DFT results

monoclinic GaInB<sub>4</sub>As<sub>6</sub> [Cm] (-2% strain applied along the [001] axis) was studied in GGA-PBEsol, where its average volume per atom equals 16.7 Å3/atom.
Within GFN1-xTB (tight binding), trigonal W<sub>3</sub>NbS<sub>7</sub>Se [P3m1] (pressurized to 4 GPa) is found to have an average volume per atom of 16.1 Å3/atom.
Within mBEEF, tetragonal Al<sub>4</sub>NiPtRu<sub>2</sub> [P4mm] is found to have an average volume per atom of 12.9 Å3/atom.
Gd2S3-type Y2O3 [Pnma] (at 5 GPa) was studied in GGA-PBEsol, where its average volume per atom equals 12.2 Å3/atom. When Y2O3 (Ia-3) at ambient pressure is measured, the volume is 14.87 Å³/atom (diffraction).
TlSe-type In<sub>0.5</sub>Ga<sub>0.5</sub>Se [I4/mcm] was studied in HISS, where its average volume per atom equals 26.0 Å3/atom.
SnGe5Pb2 [Pmm2] was studied in GGA-PBEsol, where its average volume per atom equals 28.4 Å3/atom.
tetragonal PbSiAs<sub>2</sub> [I-42d] was studied in GGA-PBEsol, where its average volume per atom equals 24.2 Å3/atom.
monoclinic C<sub>2</sub>Cl<sub>6</sub>Zn [P2<sub>1</sub>/c] (pressurized to 2 GPa) was studied in HSE06+D3, where its average volume per atom equals 22.3 Å3/atom.